monoclinic AgSc2O2(PO4) (P21, no. 4)
functional: r2SCAN+rVV10
magnetic moment per atom: 0.0 Bohr magnetons per atom

tetragonal CrMnAsF (P4/nmm, no. 129)
functional: r2SCAN+rVV10
crystallographic density Dx: 5.85 g cm⁻³
formation energy with respect to competing phases: 106 meV/atom
energy of cohesion: 4.00 eV/atom
DOS at EF: 0.27 per eV per atom

Zr2TaW2C3 (I4/mmm)
functional: DFT-r2SCAN
shear modulus μ: 162.6 GPa
tensile modulus: 405 GPa

As4S5 (P21/m)
functional: diffusion Monte Carlo on cohesion (with LDA's fixed nodes)
DMC atomization energy per atom: 3.02 eV/atom

rhombohedral Cu3NiO6 (R-3m, no. 166)
functional: r2SCAN+U
crystallographic density Dx: 4.23 g cm⁻³
DOS at EF: 0.21 per eV per atom

triclinic CoMn2WO6 (P-1, no. 2)
functional: r2SCAN+U
B0: 139 GPa

triclinic V5O6(101) surface (P-1, no. 2)
functional: DFT-r2SCAN
surface formation energy: 1.7 J m⁻²

orthorhombic CsMn4AsS3 (Cmcm, no. 63)
functional: DFT-HSE06
computed minimum vertical gap between the valence and conduction bands: 2.67 eV
crystallographic density Dx: 3.22 g cm⁻³
formation energy with respect to competing phases: 5 meV/atom

orthorhombic Hf3BN5 (Pnma, no. 62)
functional: DFT-r2SCAN
ΔHf: -1.7 eV/atom

orthorhombic LaTiSbS6 (Cmc21, no. 36), spin polarisation off
functional: r2SCAN+rVV10
average volume per atom: 22 A^3/atom

cubic spinel zinc indate
functional: DFT-HSE06
computed Eg: 3.0 eV

orthorhombic YCuO3 (Pnma, no. 62)
functional: DFT-r2SCAN
crystallographic density Dx: 5.92 g cm⁻³
formation energy with respect to competing phases: 31 meV/atom
energy of cohesion: 5.58 eV/atom

orthorhombic Fe2As (diiron arsenide) (Amm2, no. 38)
functional: DFT-r2SCAN
B0: 113 GPa
observed: Fe2As (P4/nmm): bulk modulus 168.6 GPa (high-pressure synchrotron X-ray diffraction)

cubic Lu3RhO6 (Ia-3, no. 206)
functional: r2SCAN+rVV10
magnetic moment per atom: 0.0 Bohr magnetons per atom

SrZn2AsP (I4mm)
functional: DFT-r2SCAN
ΔHf: -0.7 eV/atom

tetragonal Fe3CoAl6(001) surface (P4/mmm, no. 123)
functional: DFT-r2SCAN
surface formation energy: 1.6 J m⁻²